With r²SCAN, we obtain for CoNi4Pt in Cmmm a bulk modulus K of 219 GPa. Calculations on orthorhombic Nb2PbBa5S10 in #42 with r²SCAN yield a mass density of 4.66 g/cm³, a signed distance to the hull of all other phases (positive above) of 94 meV atom⁻¹, a cohesive energy (E_coh) of 4.85 eV/atom and a total density of states (TDOS) at EF of 0.13 per eV per atom. With r²SCAN, we obtain for a (001) slab of tetragonal AuI (aurous iodide) in #138 an ionization energy of 5.12 eV. Calculations on the (11-20) surface of RbLiHfTeO6 in R3 with r2SCAN+rVV10 yield an E_surf of 1.20 J/m^2. Calculations on tetragonal SnHgCs2O4 in #82 with r2SCAN+rVV10 yield a mass density of 6.48 g/cm³, a signed distance to the hull of all other phases (positive above) of 83 meV atom⁻¹ and a cohesive energy (E_coh) of 3.55 eV/atom. When NaSbTe2 (alloy, Fm-3m) is measured, the band gap is 0.47 eV. With evGW0 from r2SCAN, we obtain for NaSbTe2 in R-3m a smallest direct gap from eigenvalue self-consistent GW0 of 1.60 eV. Calculations on monoclinic Co2BiYSe5 in #11 with r2SCAN+rVV10 yield a magnetic moment per atom of 0.00 μB/atom. Calculations on tetragonal FeNaS2 in #122 with r²SCAN yield a formation energy of -0.91 eV/atom. Calculations on Na14LaTcSi4O20 in I-4 with r²SCAN yield a formation energy of -2.33 eV/atom. Calculations on TlFe4Sb12 skutterudite with r²SCAN yield a magnetic moment per atom of 0.00 μB/atom. Calculations on cubic HfSc2Si3O11 in #201 with r²SCAN yield a formation energy of -3.21 eV/atom. Calculations on LaIrO3 in Pnma with HSE yield a magnetic moment per atom of 0.00 μB/atom. With r²SCAN, we obtain for monoclinic Mo5Co2N8 in #10 an atomic volume of 10.2 Å^3/atom. With r2SCAN+rVV10, we obtain for a (11-23) slab of hexagonal Ga2Sb2S in #187 a workfunction of 4.66 eV. With r2SCAN+rVV10, we obtain for a (001) slab of triclinic Fe2(S2)(SO4)2·22H2O in #2 an E_surf of 0.27 J/m^2. Calculations on triclinic Ti3SiO6 in #1 with r2SCAN+U yield a maximum on-site magnetic moment of 1.09 Bohr magnetons and a magnetic polarization J of 0.03 T. Calculations on rhombohedral Al3SbTe3 in #160 with r²SCAN yield a modulus of rigidity (G) of 24 GPa and a modulus of elasticity of 61 GPa. With r²SCAN, we obtain for cubic MoW in #227 a modulus of rigidity (G) of 145 GPa and a modulus of elasticity of 375 GPa. With r2SCAN+rVV10, we obtain for InAsO4 in Cmcm (no spin) a calculated bandgap of 2.35 eV. With r²SCAN, we obtain for tetragonal Zn3CaS4 in #121 an atomic volume of 22.0 Å^3/atom. As measured, BaN2 (C2/c) has a volume of 18.39 Å³/atom (295 K, diffraction). With r²SCAN, we obtain for tetragonal BaN2 (barium diazenide) in #136 an atomic volume of 20.0 Å^3/atom. Calculations on cubic LaF (lanthanum monofluoride) in #216 with r²SCAN yield a mass density of 5.30 g/cm³ and a cohesive energy (E_coh) of 5.10 eV/atom. Experimentally, PbZrO3 (Pm-3m) has a density of 7.9826 g/cm³ (cubic perovskite, 520 K, X-ray density from lattice constant). With r²SCAN, we obtain for cubic lead(II) zirconate in #221 a mass density of 7.99 g/cm³, a signed distance to the hull of all other phases (positive above) of 92 meV atom⁻¹ and a cohesive energy (E_coh) of 6.06 eV/atom. With GGA-PBEsol, we obtain for hexagonal Fe2Nb4Ge in #191 a modulus of rigidity (G) of 101 GPa and a modulus of elasticity of 260 GPa. Calculations on orthorhombic FeTi3C4 in #65 with r²SCAN yield a bulk modulus K of 262 GPa. Calculations on monoclinic PdCuO2 in #10 with r2SCAN+U yield a maximum on-site magnetic moment of 0.62 Bohr magnetons, a magnetic polarization J of 0.00 T and an energy of the lowest non-ferromagnetic order relative to the ferromagnetic state of -15.8 meV per magnetic atom. With r2SCAN+rVV10, we obtain for orthorhombic FeTaAs2 in #62 an atomic volume of 16.2 Å^3/atom. Calculations on Ni3SiO5 in Pnma with r2SCAN+U yield a maximum on-site magnetic moment of 1.68 Bohr magnetons, a magnetic polarization J of 0.00 T and an energy of the lowest non-ferromagnetic order relative to the ferromagnetic state of -10 meV per magnetic atom. Calculations on InNbWN4 in R3 with r²SCAN yield an atomic volume of 20.2 Å^3/atom. Calculations on orthorhombic CrTiB3 in #63 with r²SCAN yield a magnetic moment per atom of 0.00 μB/atom. Calculations on orthorhombic SiP2N4S in #29 with r2SCAN+rVV10 yield a formation energy of -0.59 eV/atom. Calculations on monoclinic Cu3LaSb2 in #12 with r2SCAN+rVV10 yield a magnetic moment per atom of 0.00 μB/atom.